{"compound": "In2GeSiO7", "space_group": "No. 8", "system": "+0.75% biaxial strain in the (100) plane", "method": "GGA-PBE", "wavenumber of the lowest-lying optical phonon at the Brillouin zone centre (negative if imaginary) [cm-1]": 96.77}
{"compound": "Sr2ZrTiO6", "space_group": "No. 225", "method": "GGA-PBEsol", "wavenumber of the lowest-lying optical phonon at the Brillouin zone centre (negative if imaginary) [cm-1]": -146.5}
{"compound": "SnCN2", "space_group": "No. 46", "method": "PET-OMAD-S (machine-learned potential)", "wavenumber of the lowest-lying optical phonon at the Brillouin zone centre (negative if imaginary) [cm-1]": -741.1}
{"compound": "Ti8CN7", "space_group": "No. 65", "method": "GFN1-xTB (tight binding)", "wavenumber of the lowest-lying optical phonon at the Brillouin zone centre (negative if imaginary) [cm-1]": 117.0}
{"compound": "La2BiFeO6", "space_group": "No. 148", "method": "MACE-MPA-0 (machine-learned potential)", "wavenumber of the lowest-lying optical phonon at the Brillouin zone centre (negative if imaginary) [cm-1]": 83.19}
{"compound": "rutile titanium dioxide", "system": "-1.5% biaxial strain in the (001) plane", "method": "r²SCAN", "wavenumber of the lowest-lying optical phonon at the Brillouin zone centre (negative if imaginary) [cm-1]": 85.95}
{"compound": "Ca2ScTaO6", "space_group": "No. 123", "method": "DFT-LDA", "wavenumber of the lowest-lying optical phonon at the Brillouin zone centre (negative if imaginary) [cm-1]": -143.6, "average electronic part of the relative permittivity": 4.923}
{"compound": "K2NaInAs2", "space_group": "No. 72", "method": "r2SCAN+D3(BJ)", "wavenumber of the lowest-lying optical phonon at the Brillouin zone centre (negative if imaginary) [cm-1]": 73.56}
{"compound": "ZrSi7C8", "space_group": "No. 160", "method": "SevenNet-l3i5 (machine-learned potential)", "wavenumber of the lowest-lying optical phonon at the Brillouin zone centre (negative if imaginary) [cm-1]": 42.90}
{"compound": "tetragonal barium titanate", "system": "+0.75% biaxial strain in the (001) plane", "method": "PET-OMAD-S (machine-learned potential)", "wavenumber of the lowest-lying optical phonon at the Brillouin zone centre (negative if imaginary) [cm-1]": -173.3}
{"compound": "WMoN2", "space_group": "No. 156", "method": "PET-OMat-S (machine-learned potential)", "wavenumber of the lowest-lying optical phonon at the Brillouin zone centre (negative if imaginary) [cm-1]": 84.92}
{"compound": "magnesium tin nitride (MgSnN2)", "space_group": "No. 160", "system": "on the lattice of MgGeN2", "method": "MACE-MPA-0 (machine-learned potential)", "wavenumber of the lowest-lying optical phonon at the Brillouin zone centre (negative if imaginary) [cm-1]": 86.64}
{"compound": "AuGaSn", "space_group": "No. 107", "method": "PET-OMat-S (machine-learned potential)", "wavenumber of the lowest-lying optical phonon at the Brillouin zone centre (negative if imaginary) [cm-1]": 21.75}
{"compound": "tin(II) iodide (SnI2)", "system": "two-dimensional crystal, on the lattice of GeI2", "method": "CHGNet 0.3.0 (machine-learned potential)", "wavenumber of the lowest-lying optical phonon at the Brillouin zone centre (negative if imaginary) [cm-1]": 20.95}
{"compound": "Ti3MoSi3Ge", "space_group": "No. 25", "method": "PET-MAD-S 1.6 (machine-learned potential)", "wavenumber of the lowest-lying optical phonon at the Brillouin zone centre (negative if imaginary) [cm-1]": -110.5}
{"compound": "NaGe2", "space_group": "P-3m1", "system": "on the lattice of SrGe2", "method": "PET-OMAD-S (machine-learned potential)", "wavenumber of the lowest-lying optical phonon at the Brillouin zone centre (negative if imaginary) [cm-1]": 109.1}
{"compound": "Al2PAs", "space_group": "No. 160", "system": "+2.4% biaxial strain in the (0001) plane", "method": "GGA-PBEsol", "wavenumber of the lowest-lying optical phonon at the Brillouin zone centre (negative if imaginary) [cm-1]": 87.29, "average electronic part of the relative permittivity": 9.076}
{"compound": "4H-silicon carbide", "system": "-2.4% biaxial strain in the (0001) plane", "method": "GGA-PBEsol", "wavenumber of the lowest-lying optical phonon at the Brillouin zone centre (negative if imaginary) [cm-1]": 187.3, "average electronic part of the relative permittivity": 7.140, "experiment": "unstrained SiC (4-layer polytype, P63mc): electronic permittivity 6.56 (in the basal plane, long-wavelength limit of Cauchy fit to measured indices)"}
{"compound": "LaYAl2O6", "space_group": "No. 121", "method": "SevenNet-l3i5 (machine-learned potential)", "wavenumber of the lowest-lying optical phonon at the Brillouin zone centre (negative if imaginary) [cm-1]": -129.5}
{"compound": "zinc silicon nitride (ZnSiN2)", "space_group": "No. 160", "system": "-0.75% uniaxial strain along [11-20]", "method": "PET-OMAD-S (machine-learned potential)", "wavenumber of the lowest-lying optical phonon at the Brillouin zone centre (negative if imaginary) [cm-1]": 156.0}
{"compound": "HgZnSSe", "space_group": "No. 156", "system": "+0.8% biaxial strain in the (0001) plane", "method": "Stillinger-Weber (force field)", "wavenumber of the lowest-lying optical phonon at the Brillouin zone centre (negative if imaginary) [cm-1]": 39.16}
{"compound": "R8 silicon", "method": "Tersoff (force field)", "wavenumber of the lowest-lying optical phonon at the Brillouin zone centre (negative if imaginary) [cm-1]": 142.5}
{"compound": "Zn4TeSe3", "space_group": "No. 215", "method": "MACE-MPA-0 (machine-learned potential)", "wavenumber of the lowest-lying optical phonon at the Brillouin zone centre (negative if imaginary) [cm-1]": 55.24}
{"compound": "δ′-niobium nitride", "space_group": "No. 194", "system": "+2% uniaxial strain along [0001]", "method": "GGA-PBE", "wavenumber of the lowest-lying optical phonon at the Brillouin zone centre (negative if imaginary) [cm-1]": 165.9}
{"compound": "CoNi4Si10", "space_group": "I4/m", "method": "PET-OMat-S (machine-learned potential)", "wavenumber of the lowest-lying optical phonon at the Brillouin zone centre (negative if imaginary) [cm-1]": 161.8}
{"compound": "CdHgSSe", "space_group": "No. 156", "method": "r²SCAN", "wavenumber of the lowest-lying optical phonon at the Brillouin zone centre (negative if imaginary) [cm-1]": 25.49}
{"compound": "SiGe", "space_group": "P3m1", "system": "at 2 GPa", "method": "Tersoff (force field)", "wavenumber of the lowest-lying optical phonon at the Brillouin zone centre (negative if imaginary) [cm-1]": 104.2}
{"compound": "Sc3InN4", "space_group": "Pm-3m", "system": "at 10 GPa", "method": "r²SCAN", "wavenumber of the lowest-lying optical phonon at the Brillouin zone centre (negative if imaginary) [cm-1]": 171.1}
{"compound": "TaNb2CN2", "space_group": "No. 187", "method": "MACE-MPA-0 (machine-learned potential)", "wavenumber of the lowest-lying optical phonon at the Brillouin zone centre (negative if imaginary) [cm-1]": 96.25}
{"compound": "yttrium orthoaluminate (YAlO3)", "space_group": "No. 167", "method": "GGA-PBEsol", "remark": "doubtful", "wavenumber of the lowest-lying optical phonon at the Brillouin zone centre (negative if imaginary) [cm-1]": 12.66}
{"compound": "Al5PAs4", "space_group": "No. 82", "system": "-1.5% biaxial strain in the (001) plane", "method": "GFN1-xTB (tight binding)", "wavenumber of the lowest-lying optical phonon at the Brillouin zone centre (negative if imaginary) [cm-1]": 87.53}
{"compound": "Al3NP2", "space_group": "No. 119", "method": "SevenNet-l3i5 (machine-learned potential)", "wavenumber of the lowest-lying optical phonon at the Brillouin zone centre (negative if imaginary) [cm-1]": 134.8}